## KMnAs in P4/nmm, on the lattice of BaMnAs
rev-vdW-DF2 results
mean density of states in a window of roughly ±0.2 eV centred on EF: 0.755 states/eV per atom
spin polarisation in the vicinity of the Fermi level: -32.66 %
largest on-site spin moment: 1.961 μ_B
measured: unstrained KMnAs (P4/nmm): ordered moment 4.03 μB (powder, for Mn, 14 K, neutron diffraction)